Computed values

| Compound | Space group | System | Functional | Calculated electronic band gap [eV] | lab value |
|---|---|---|---|---|---|
| SnSiGe₂ | #25 | -2.4% uniaxial strain along [100], other dimensions held | SCAN+rVV10 | 0.00 | - |
| ZrSn₂S₃Se₃ | #156 | +1.5% uniaxial strain along [11-20] | HSE06+D3(BJ) | 1.23 | - |
| CsSrH2F | P4/mmm | - | DD-PBE0 | 5.31 | - |
| GaAl₃N₄ | #8 | -1.5% biaxial strain in the (001) plane | r2SCAN | 4.25 | GaAl3N4 (alloy, P63mc): band gap 5.2 eV (film, doped, 295 K, photoluminescence) |